Q: What does HSE06 give for c-boron phosphide?
A: The calculated band gap is 1.95 eV.
As measured, it has a band gap of 2.1 eV.

Task: estimate the r2SCAN result for rhombohedral LiGa2Al4SnAs7 [R3m].
Answer: theoretical density 4.22 g/cm^3, energy relative to the most stable decomposition products 15 meV/atom and E_coh per atom 3.52 eV/atom

Q: What does r2SCAN give for the (10-13) facet of hexagonal MnRhSn [P6_3/mmc]?
A: The WF is 4.26 eV.

Task: estimate the r2SCAN+rVV10 result for MgIn2As2Se2S2 [P-3m1].
Answer: magnetization M 0.00 Bohr magnetons per atom

Q: What does r2SCAN give for the (001) facet of tetragonal Ni2Cu4Ga6Al3 [P4/mmm] (spin-unpolarized)?
A: The specific surface energy is 1.08 J/m^2.

Task: estimate the r2SCAN result for CdSb2 [I4122].
Answer: enthalpy of formation -0.06 eV/atom

Q: What does HSE06+D3 give for tetragonal CdZnS2 [I-42d]?
A: The calculated band gap is 2.70 eV.

Task: estimate the r2SCAN+rVV10 result for rhombohedral Zn2GaAl [R-3m].
Answer: cell volume per atom 15.4 Å3/atom

Task: estimate the AMSET without the carriers' screening of phonons (r2SCAN's bands fitted to HSE06's, with spin-orbit coupling) result for SnGeTe2 [R3m].
Answer: n-type Seebeck coefficient S (10¹⁹ cm⁻³, 900 K, AMSET) -123 μV/K, intrinsic electron–polar-phonon scattering rate at 900 K 60.7 per ps, relative contribution of polar optical phonons to electron scattering in the pure crystal at 900 K 63 % and AMSET n-type conductivity at 900 K for n = 10¹⁹ cm⁻³ 194 S/cm

Task: estimate the Boltzmann transport at a constant relaxation time (r2SCAN's bands fitted to HSE06's, with spin-orbit coupling) result for hexagonal WSi2 [P6222].
Answer: Nv*K* for holes (p = 10²⁰ cm⁻³, T = 600 K) 3.1

Task: estimate the r2SCAN result for hexagonal Ca3FeN3 [P6_3/m].
Answer: max. atomic moment 1.90 μB, magnetic polarization J 0.00 T and energy of the lowest non-ferromagnetic order relative to the ferromagnetic state -64 meV per magnetic atom

Q: What does HSE06 give for triclinic beryllium arsenide (Be3As2) [P-1]?
A: The calculated band gap is 1.16 eV.

Q: What does r2SCAN give for tetragonal CoPt2 [I4_1/amd]?
A: The cell volume per atom is 14.2 Å3/atom.

Task: estimate the r2SCAN result for monoclinic CdZn2Te3 [Cc].
Answer: shear modulus G 21 GPa and elastic modulus 54 GPa

Task: estimate the r2SCAN result for triclinic PbThMo10Re2Se4S12 [P-1].
Answer: incompressibility 89 GPa

Task: estimate the r2SCAN result for tetragonal Sc3ZrC2N2 [P4/mmm].
Answer: cell volume per atom 12.2 Å3/atom